{"compound": "alpha-quartz silicon(IV) oxide", "space_group": "P3_121", "system": "uniaxially strained by +2% along [0001]", "method": "non-SCC DFTB (tight binding)", "strain energy [meV atom⁻¹]": 1.064, "stress along the uniaxial loading direction (positive for tension) [GPa]": 1.364}
{"compound": "W2NbMoGe2Si6", "space_group": "Pm", "system": "-2% biaxial strain in the (001) plane", "method": "DFT (PBEsol)", "atomic volume [Å³ per atom]": 13.6}
{"compound": "Cu2CoSiS4", "space_group": "I-42m", "system": "external pressure of 2.5 GPa", "method": "DFT (PBEsol)", "magnetic moment per atom [μ_B/atom]": 0.00}
{"compound": "Al2PAs", "space_group": "P3m1", "system": "-3% uniaxial strain along [0001], other dimensions held", "method": "HSE06@PBE", "calculated smallest direct gap [eV]": 2.548}
{"compound": "scandium(III) nitride", "space_group": "P6_3/mmc", "system": "under biaxial strain of +1.5% in the (0001) plane, other dimensions fixed", "method": "GLLB-SC", "calculated smallest direct gap [eV]": 2.520, "measured": "unstrained ScN (rock-salt, Fm-3m): smallest direct gap = 2.1 eV"}
{"compound": "TiVSiGe", "space_group": "Pm", "method": "r2SCAN meta-GGA", "calculated energy band gap [eV]": 0.00}
{"compound": "SiGe7", "space_group": "Cm", "system": "+2% biaxial strain in the (010) plane, other dimensions held", "method": "DFT (PBE)", "calculated energy band gap [eV]": 0.00}
{"compound": "Ge3SiO8", "space_group": "C2/m", "method": "HSE06 hybrid DFT", "calculated energy band gap [eV]": 4.30}
{"compound": "TaVSe2", "space_group": "R-3m", "system": "on the lattice of TaVS2", "method": "DFT-LDA", "electronic density of states near the Fermi level (within about 0.2 eV) [states/eV per atom]": 1.001, "average Fermi velocity [10⁵ m/s]": 3.633}
{"compound": "zirconium(IV) bromide", "space_group": "P2/c", "system": "under biaxial strain of +3% in the (001) plane, other dimensions fixed", "method": "rev-vdW-DF2", "strain energy [meV atom⁻¹]": 3.304, "mean in-plane stress (negative in compression) [GPa]": 0.541}
{"compound": "cubic dicalcium germanide", "system": "under biaxial strain of +4.5% in the (001) plane, other dimensions fixed", "method": "DFT (PBE)", "remark": "without LO-TO splitting", "highest Γ-point phonon frequency [cm^-1]": 184}
{"compound": "Co2PdSi6 (cobalt palladium silicide)", "space_group": "P-3m1", "method": "DFT (PBEsol)", "remark": "doubtful: it includes the strain energy of another functional's geometry", "formation energy per atom [eV atom⁻¹]": -0.45}
{"compound": "Sr2HfRuO6 (strontium hafnium ruthenium oxide)", "space_group": "C2/m", "system": "under biaxial strain of +4.5% in the (001) plane, other dimensions fixed", "method": "DFT (PBEsol)", "electronic density of states near the Fermi level (within about 0.2 eV) [states/eV per atom]": 0.299, "degree of spin polarisation around E_F [%]": -98.24, "highest spin magnetic moment among all atomic sites [μ_B]": 1.093, "strain energy [meV atom⁻¹]": 56.08, "mean in-plane stress (negative in compression) [GPa]": 14.56}
{"compound": "V2O5", "space_group": "Pbam", "method": "DFT (PBE)", "remark": "doubtful: it includes the strain energy of another functional's geometry", "formation energy per atom [eV atom⁻¹]": -2.25, "measured": "V2O5 (Pmmn): formation enthalpy = -373 kcal/mol (298 K)"}
{"compound": "In3AlP3As", "space_group": "P1", "method": "PET-OMAD-S (machine-learned potential)", "atomic volume [Å³ per atom]": 24.7}
{"compound": "pyrophanite (manganese metatitanate)", "method": "SevenNet-0 (machine-learned potential)", "atomic volume [Å³ per atom]": 11.2, "measured": "volume = 10.89 Å³/atom (diffraction)"}